DFT results

Zr2NiSi4SbTe in Cmmm
functional: r2SCAN
volume: 18.1 Å³/atom

Mo$_3$HSF$_{23}$ in P4$_2$mc, no. 105
functional: optB86b-vdW
volume: 17.0 Å³/atom

Ba$_{23}$ZnSb$_8$(BO$_3$)$_8$ in P3m1, no. 156
functional: HSEsol
volume: 23.9 Å³/atom

ScB$_2$ in I4$_1$/amd, no. 141
functional: r2SCAN
volume: 10.0 Å³/atom
measured: ScB2 (P6/mmm): volume = 10.08 Å³/atom (diffraction)

Be24C9N4 in I4/m
functional: r2SCAN
volume: 6.8 Å³/atom

Hf$_2$GeTe$_2$ in P-3c1, no. 165
functional: r²SCAN+D4
volume: 27.0 Å³/atom

B$_9$C$_3$N$_8$ in P-4m2, no. 115
functional: r2SCAN
volume: 5.9 Å³/atom

In2TeSe4 in C2/m
functional: r²SCAN+rVV10
volume: 28.7 Å³/atom

YCuSb in P6$_3$/mmc, no. 194
functional: r2SCAN
volume: 22.0 Å³/atom

Pt$_6$InGa$_5$ in P6/mmm, no. 191
functional: r2SCAN
volume: 18.0 Å³/atom

AgBi$_{11}$Ta$_4$O$_{28}$ in P1, no. 1
functional: r2SCAN
volume: 14.9 Å³/atom

Cu2PtRe3N6 in P-62m
functional: r2SCAN
volume: 10.8 Å³/atom

Pt$_6$Pb$_2$Si in P-62m, no. 189
functional: r2SCAN
volume: 17.6 Å³/atom

KNbTe$_2$ in P2$_1$/m, no. 11
functional: r²SCAN+rVV10
volume: 28.1 Å³/atom

RbLaZnTe$_3$ in C2/m, no. 12
functional: r2SCAN
volume: 37.7 Å³/atom

Sc15Ga5Sn4 in Cmcm
functional: r2SCAN
volume: 22.1 Å³/atom